Task: estimate the CHGNet 0.3.0 (machine-learned potential) result for hexagonal HfTiN<sub>2</sub> (No. 187) (-1% uniaxial strain along [1-100]).
Answer: volume 10.7 Å³/atom

Q: What does revPBE give for tetragonal Hf<sub>2</sub>ZrSiO<sub>8</sub> (No. 119) (remark: doubtful: it includes the strain energy of another functional's geometry)?
A: The formation energy is -3.01 eV/atom.

Task: estimate the rSCAN result for hexagonal InAlO<sub>3</sub> (No. 194) (-0.5% biaxial strain in the (0001) plane).
Answer: computed smallest direct gap 3.358 eV

Q: What does MACE-MPA-0 (machine-learned potential) give for rhombohedral NaCrSe<sub>2</sub> (No. 166)?
A: The volume is 21.3 Å³/atom.
In the lab, it shows a volume of 20.34 Å³/atom (4 K, diffraction).